- Ni5Ag3 (Fmmm), -3.6% uniaxial strain along [100]: TM density of states within about 0.2 eV of the Fermi level 1.113 states/eV per atom, spin polarisation near the Fermi level -66.43 %, largest spin moment on one atom 0.563 μB
- orthorhombic PdCo (Pmma, orthorhombic), at 20 GPa: GGA-PBEsol density of states within about 0.2 eV of the Fermi level 0.994 states/eV per atom, mean Fermi velocity 2.916 10⁵ m/s, spin polarisation near the Fermi level -74.71 %, shear modulus (Hill average) 99.42 GPa, Young's modulus (Hill average) 269.3 GPa, largest spin moment on one atom 1.876 μB; vs experimental value: PdCo (alloy, Fm-3m) at ambient pressure: ordered moment 2 μB (for Co, neutron diffuse scattering)
- gamma′-trinickel aluminide: GGA-PBEsol density of states within about 0.2 eV of the Fermi level 0.897 states/eV per atom, mean Fermi velocity 2.374 10⁵ m/s, spin polarisation near the Fermi level -37.76 %, largest spin moment on one atom 0.254 μB; vs experimental value: ordered moment 0.075 μB (cubic Cu3Au type (L1_2), for Ni, magnetisation)
- tetragonal ditantalum silicide (Ta2Si) (I4/mmm, tetragonal): SOGGA density of states within about 0.2 eV of the Fermi level 0.528 states/eV per atom, mean Fermi velocity 5.260 10⁵ m/s, shear modulus (Hill average) 101.9 GPa, Young's modulus (Hill average) 263.8 GPa, elastic constant C11 318.8 GPa, elastic constant C12 166.8 GPa
- orthorhombic Sc3Zn5 (Cmmm, orthorhombic): optB88-vdW density of states within about 0.2 eV of the Fermi level 0.499 states/eV per atom
- HfZr5GaSb2 (Amm2), -1% biaxial strain in the (001) plane: GGA-PBEsol density of states within about 0.2 eV of the Fermi level 0.337 states/eV per atom, energy relative to the unstrained cell 2.919 meV/atom, mean in-plane stress, positive in tension -2.216 GPa
- tetragonal Pd2TiZr (P4/mmm, tetragonal), -1.5% biaxial strain in the (001) plane: GGA-PBEsol density of states within about 0.2 eV of the Fermi level 1.013 states/eV per atom, mean Fermi velocity 3.484 10⁵ m/s, energy relative to the unstrained cell 2.864 meV/atom, mean in-plane stress, positive in tension -1.408 GPa
- hexagonal GaNiZr (P63/mmc, hexagonal): HISS+SOC density of states within about 0.2 eV of the Fermi level 0.571 states/eV per atom
- tetragonal RuMo2Ti2 (I4/mmm, tetragonal), +2.4% uniaxial strain along [100]: r²SCAN density of states within about 0.2 eV of the Fermi level 0.491 states/eV per atom, energy relative to the unstrained cell 9.202 meV/atom, uniaxial stress, positive in tension 8.424 GPa
- hexagonal Fe3DyB2 (P6/mmm, hexagonal), +2.25% shear strain between [11-20] and [0001]: GGA-PBEsol density of states within about 0.2 eV of the Fermi level 1.451 states/eV per atom, spin polarisation near the Fermi level -61.63 %, largest spin moment on one atom 4.788 μB, energy relative to the unstrained cell 2.457 meV/atom, shear stress 3.297 GPa
- orthorhombic InMg3Te4 (Cmmm, orthorhombic): GGA-PBEsol density of states within about 0.2 eV of the Fermi level 0.178 states/eV per atom
- Mn8Ge (I4/mmm), +1.6% biaxial strain in the (001) plane, other dimensions held: HSE density of states within about 0.2 eV of the Fermi level 0.506 states/eV per atom, energy relative to the unstrained cell 10.03 meV/atom, mean in-plane stress, positive in tension 9.044 GPa
- hexagonal AlTi4C2O (P-6m2, hexagonal): HISS density of states within about 0.2 eV of the Fermi level 0.251 states/eV per atom, shear modulus (Hill average) 157.0 GPa, Young's modulus (Hill average) 372.0 GPa, elastic constant C11 431.1 GPa, elastic constant C12 80.70 GPa, elastic constant C13 86.16 GPa
- Ir3PtAl4 (P2/m): rSCAN density of states within about 0.2 eV of the Fermi level 0.324 states/eV per atom
- tetragonal CuUP2 (I4/mmm, tetragonal), +3% biaxial strain in the (001) plane: PBEsol+SOC (remark: doubtful) density of states within about 0.2 eV of the Fermi level 1.428 states/eV per atom, largest spin moment on one atom 0.803 μB, largest orbital moment on one atom, in size 1.106 μB
- tetragonal Ga5IrZr (P4/mmm, tetragonal): DFT-LDA density of states within about 0.2 eV of the Fermi level 0.377 states/eV per atom
- MoB (I41/amd), at 4 GPa: r²SCAN density of states within about 0.2 eV of the Fermi level 0.307 states/eV per atom
- V4N (Pm-3m), -0.5% biaxial strain in the (110) plane: MVS density of states within about 0.2 eV of the Fermi level 1.150 states/eV per atom
- AgInSn (F-43m): MS-PBEl density of states within about 0.2 eV of the Fermi level 0.381 states/eV per atom, mean Fermi velocity 11.84 10⁵ m/s
- Zr2GeAs3 (P-4m2): r²SCAN density of states within about 0.2 eV of the Fermi level 0.306 states/eV per atom
- monoclinic Al3Cu3Ru4 (Cm, monoclinic): r²SCAN density of states within about 0.2 eV of the Fermi level 0.859 states/eV per atom
- rhombohedral Al4CuCoTi2 (R-3m, rhombohedral): r²SCAN density of states within about 0.2 eV of the Fermi level 0.753 states/eV per atom
- trigonal Ge3S2Te4 (P3m1, trigonal), at 2 GPa: rev-vdW-DF2 density of states within about 0.2 eV of the Fermi level 0.649 states/eV per atom
- tetragonal NiRu2Mo (P4/mmm, tetragonal), +0.8% uniaxial strain along [100]: GGA-PBEsol density of states within about 0.2 eV of the Fermi level 0.695 states/eV per atom, mean Fermi velocity 4.446 10⁵ m/s, energy relative to the unstrained cell 0.797 meV/atom, uniaxial stress, positive in tension 2.624 GPa
- CuInSe2 (R-3m): GGA-PBEsol density of states within about 0.2 eV of the Fermi level 0.506 states/eV per atom, mean Fermi velocity 4.910 10⁵ m/s
- trigonal Mo4Ta3Nb2 (P-3m1, trigonal), on the lattice of Nb2W3Mo4: HISS density of states within about 0.2 eV of the Fermi level 0.637 states/eV per atom
- orthorhombic CuNb4 (Fmmm, orthorhombic): BLYP density of states within about 0.2 eV of the Fermi level 0.892 states/eV per atom
- monoclinic V2NiSe6 (C2/m, monoclinic): rVV10 density of states within about 0.2 eV of the Fermi level 0.339 states/eV per atom
- hexagonal PtPdGe (P63mc, hexagonal), +1.2% biaxial strain in the (0001) plane: GGA-PBEsol density of states within about 0.2 eV of the Fermi level 0.367 states/eV per atom, energy relative to the unstrained cell 2.860 meV/atom, mean in-plane stress, positive in tension 2.414 GPa
- tetragonal Al3Mo2 (I4/mmm, tetragonal), at 3 GPa: r²SCAN density of states within about 0.2 eV of the Fermi level 0.475 states/eV per atom
- tetragonal HgTa8 (I4/mmm, tetragonal), +2.4% uniaxial strain along [110]: GGA-PBEsol density of states within about 0.2 eV of the Fermi level 0.856 states/eV per atom, energy relative to the unstrained cell 6.373 meV/atom, uniaxial stress, positive in tension 4.828 GPa
- Mg4NiPd2Ag (R-3m): r²SCAN density of states within about 0.2 eV of the Fermi level 0.414 states/eV per atom